DFT results

hybrid DFT (HSE06) predicts that MoSeS in No. 187 has a theoretical VBM–CBM gap of 1.00 eV. In the lab, MoSeS (P3m1) shows an optical gap of 1.78 eV (film, 1 layer, 0 K, photoluminescence of the neutral exciton).
G0W0 with spin-orbit coupling predicts that SrBi$_2$O$_4$ in No. 12 has a theoretical VBM–CBM gap of 4.04 eV.